We ran r2SCAN+rVV10 on SnTa2O6 [P-31m, trigonal] and found that its DOS effective mass of electrons m_de is 3.85 m0, its minimum directional electron effective mass is 0.86 m0, its maximum directional electron effective mass is 1.27 m0, its interband spacing to the next-higher band at the electron band edge is 0.77 eV, its density of states effective mass of holes m_dh is 0.64 m0 and its smallest principal effective mass of holes is 0.57 m0.
We ran r2SCAN, for the best-conducting or the mean polarisation on YNiP [P-6m2] and found that its first plasmon energy E_p (best-conducting or mean polarisation) is 16.99 eV.
When ZrCuGeP [P4/nmm, tetragonal] (wavelength: 633, thickness: 10) is calculated with r2SCAN, for the best-conducting or the mean polarisation, the first plasmon energy E_p (best-conducting or mean polarisation) is 18.46 eV.
When CaCu5 [P6/mmm, hexagonal] is calculated with r2SCAN, for the best-conducting or the mean polarisation, the first plasmon energy E_p (best-conducting or mean polarisation) is 7.73 eV.
When CsLiMoO4 [P3] is calculated with r2SCAN+U, the mean atomic volume is 19.8 Å^3/atom.
When TiOsS [F-43m, cubic] is calculated with PBEsol, the net magnetization is 0.00 μB per atom.
We ran r2SCAN+rVV10 on Li6ZnSi3 [P-6m2, hexagonal] and found that its calculated E_gap is 0.00 eV.
When Li2AgAl (F-43m) is measured, the volume is 16.00 Å³/atom (diffraction). We ran r2SCAN+rVV10 on Li2AgAl [F-43m, cubic] and found that its mean atomic volume is 15.3 Å^3/atom.
When AgPbMgF5 [Pm, monoclinic] is calculated with r2SCAN, the mean atomic volume is 14.6 Å^3/atom.
When AgPbBr3 [R3c, rhombohedral] is calculated with r2SCAN+rVV10, the max. k_t² is 4.0 %, the largest d_33 over all crystal orientations is 26.2 pC/N, the maximum longitudinal piezoelectric stress coefficient is 0.52 C/m2, the maximum e31,f is 0.40 C/m2, the largest g_33 over all crystal orientations is 158.5 mV m/N and the maximum piezoelectric energy-harvesting FOM (e31,f)²/(ε_0ε_r) is 1.1 GPa.
We ran r2SCAN+U on LiNi2FeO4 [I-4m2, tetragonal] and found that its largest atomic magnetic moment is 3.91 μ_B, its magnetic polarization J is 0.00 T and its magnetic energy difference ΔE = E_other − E_FM (lowest-energy other order) is -131 meV per magnetic atom.
We ran r2SCANh on NbRhP [Pnma, orthorhombic] and found that its net magnetization is 0.07 μB per atom.
When HfN (cubic, Fm-3m) is measured, the formation enthalpy is -369 kJ/mol (298 K). When HfN [P63/mmc] is calculated with r2SCAN, the formation energy from the elements is -1.91 eV atom⁻¹.
We ran r2SCAN+rVV10 on KI3Cl2 [P21/m] and found that its static relative permittivity is 7.9.
We ran r2SCAN on Ac3Cu2Ge4 [C2/m, monoclinic] and found that its rigidity modulus is 51 GPa and its Young's modulus of elasticity is 124 GPa.
When Rb2V3O6F5 [Amm2, orthorhombic] is calculated with r2SCAN, the crystal density is 3.69 g/cm³ and the atomization energy per atom is 5.08 eV atom⁻¹.